Calculated properties

Q: What does GGA-PBEsol give for the point defect Pd_Pt in Fe₆CoPt [I4/mmm, #139] (substitution level 1/4)?
A: The lattice parameter a is 5.753 Å, the lattice parameter c is 5.719 Å, the avg. dopant–NN distance (8 neighbors) is 2.482 Å and the per-atom volume change ΔV/V_0 is -0.182 %.

Task: estimate the HSE06+D3 result for TeAsCl [Cmc2₁, #36].
Answer: lattice parameter a 3.870 Å, unit cell dimension b 6.703 Å, lattice parameter c 12.44 Å, volumetric mass density 4.898 g/cm3, ⟨d_NN⟩ 2.743 Å and average nearest-neighbor distance around As (CN = 6) 2.746 Å

Q: What does r2SCAN+rVV10 give for SnMoSe₄ [Cm, #8]?
A: The lattice parameter a is 12.31 Å, the unit cell dimension b is 3.514 Å, the lattice parameter c is 6.564 Å, the volumetric mass density is 6.305 g/cm3, the ⟨d_NN⟩ is 2.572 Å and the conventional unit cell angle β is 100.1 °.

Q: What does r²SCAN give for IrGa2O6 [Pnnm]?
A: The lattice parameter a is 4.498 Å, the unit cell dimension b is 5.146 Å, the lattice parameter c is 8.318 Å, the volumetric mass density is 7.375 g/cm3, the ⟨d_NN⟩ is 1.922 Å and the smallest interatomic separation is 1.912 Å.

Task: estimate the r²SCAN result for the point defect Al_Ga (next to 2 As and 2 Se) in AgGa₃As₂Se₂ [P4̄m2, #115] (substitution level 1/12).
Answer: lattice parameter a 3.994 Å, lattice parameter c 11.95 Å, avg. dopant–NN distance (4 neighbors) 2.434 Å and per-atom volume change ΔV/V_0 -0.024 %

Task: estimate the r²SCAN result for Zn6S3SeTe2 [Cm].
Answer: lattice parameter a 20.85 Å, unit cell dimension b 4.025 Å and lattice parameter c 6.950 Å

Q: What does r²SCAN give for HfIrRh2 [P4/mmm]?
A: The lattice parameter a is 3.922 Å and the lattice parameter c is 3.931 Å.

Q: What does r²SCAN give for Hg3Zn2Se5 [Cm]?
A: The lattice parameter a is 14.00 Å, the unit cell dimension b is 4.200 Å and the lattice parameter c is 10.35 Å.

Q: What does GGA-PBEsol give for the point defect B_C in Mn₂₃C₆ [Fm3̄m, #225] (substitution level 1/6) (remark: doubtful)?
A: The lattice parameter a is 10.25 Å, the avg. dopant–NN distance (8 neighbors) is 2.077 Å and the per-atom volume change ΔV/V_0 is 0.229 %.

Task: estimate the HSE result for CdZn₅O₆ [C2/m, #12].
Answer: lattice parameter a 16.00 Å, unit cell dimension b 3.068 Å and lattice parameter c 5.347 Å

Q: What does GGA-PBEsol give for the point defect N_O (site 4 of 4) in GdBiO₃ [Cm, #8] (16.7% N substitution)?
A: The lattice parameter a is 9.133 Å, the unit cell dimension b is 8.607 Å, the lattice parameter c is 4.344 Å, the avg. dopant–NN distance (3 neighbors) is 2.354 Å and the per-atom volume change ΔV/V_0 is 1.025 %.

Q: What does r²SCAN give for Sr₃OsO₆ [P1̄, #2]?
A: The lattice parameter a is 5.819 Å, the unit cell dimension b is 5.844 Å and the lattice parameter c is 5.944 Å.

Task: estimate the r²SCAN result for the point defect Zn_Au in Cs₄AuH₃ [Pmmm, #47] (substitution level 1/4).
Answer: lattice parameter a 4.365 Å, unit cell dimension b 6.580 Å, lattice parameter c 10.13 Å, avg. dopant–NN distance (6 neighbors) 3.261 Å and per-atom volume change ΔV/V_0 -2.703 %

Q: What does r2SCAN+D3(BJ) give for the point defect Sb_Se (site 3 of 4) in InGa₃Se₄ [Imm2, #44] (substitution level 1/16)?
A: The lattice parameter a is 3.860 Å, the unit cell dimension b is 32.17 Å, the lattice parameter c is 6.655 Å, the avg. dopant–NN distance (3 neighbors) is 2.639 Å and the per-atom volume change ΔV/V_0 is 0.578 %.

Q: What does r²SCAN give for Ba substituting for Sr in SrCu2B2O6 [I4/mcm] (1 in 4) (remark: not the ground state)?
A: The lattice parameter a is 9.040 Å, the lattice parameter c is 6.801 Å, the avg. dopant–NN distance (8 neighbors) is 2.741 Å and the per-atom volume change ΔV/V_0 is 2.840 %.

Task: estimate the r²SCAN result for YbNi₂Ge₂ [I4/mmm, #139].
Answer: lattice parameter a 4.014 Å and lattice parameter c 9.874 Å
Experimentally, YbNi2Ge2 (I4/mmm) has a = 4.001, c = 9.733 Å (tetragonal ThCr2Si2-type).

Task: estimate the r²SCAN result for the point defect I_Br in Fr₂LuAgBr₆ [I4/mmm, #139] (substitution level 1/18).
Answer: lattice parameter a 7.954 Å, lattice parameter c 11.32 Å, avg. dopant–NN distance (2 neighbors) 2.957 Å and per-atom volume change ΔV/V_0 1.434 %

Q: What does r²SCAN give for AcZnPO [R-3m]?
A: The lattice parameter a is 4.124 Å and the lattice parameter c is 32.45 Å.

Q: What does r²SCAN give for Mn₅Co₆Ge [Immm, #71]?
A: The lattice parameter a is 4.013 Å, the unit cell dimension b is 5.690 Å, the lattice parameter c is 12.06 Å, the volumetric mass density is 8.452 g/cm3, the ⟨d_NN⟩ is 2.457 Å and the average nearest-neighbor distance around Mn (CN = 8) is 2.460 Å.

Q: What does r²SCAN give for Pd substituting for Ni in BaTiNiP2 [I-4m2] (1 in 5)?
A: The lattice parameter a is 3.962 Å, the lattice parameter c is 13.04 Å, the avg. dopant–NN distance (4 neighbors) is 2.501 Å and the per-atom volume change ΔV/V_0 is 1.313 %.

Task: estimate the r²SCAN result for BaY₂Ag₃ [P4/mmm, #123].
Answer: lattice parameter a 3.757 Å, lattice parameter c 11.32 Å, volumetric mass density 6.636 g/cm3, ⟨d_NN⟩ 3.163 Å and smallest interatomic separation 3.052 Å

Task: estimate the HSE result for the point defect N_O (site 2 of 4) in Na₂BSO₄F₃ [P1̄, #2] (6.25% N substitution).
Answer: lattice parameter a 6.692 Å, unit cell dimension b 6.662 Å, lattice parameter c 6.712 Å, ⟨d_NN⟩ at the dopant site 1.537 Å and per-atom volume change ΔV/V_0 0.545 %

Task: estimate the r²SCAN result for KAuCl₄ [P2₁/c, #14].
Answer: lattice parameter a 8.764 Å, unit cell dimension b 6.411 Å, lattice parameter c 12.26 Å, volumetric mass density 3.665 g/cm3, ⟨d_NN⟩ 2.450 Å and conventional unit cell angle β 96.34 °
As measured, it has a = 8.619, b = 6.35, c = 12.169 Å (178 K, X-ray diffraction, on the paper's own axes) and a density of 3.75 g/cm³ (monoclinic).

Task: estimate the r²SCAN result for the point defect Fe_Mn in MnGa₁₂ [Im3̄, #204] (substitution level 1/4).
Answer: lattice parameter a 7.607 Å, avg. dopant–NN distance (12 neighbors) 2.726 Å and per-atom volume change ΔV/V_0 -0.464 %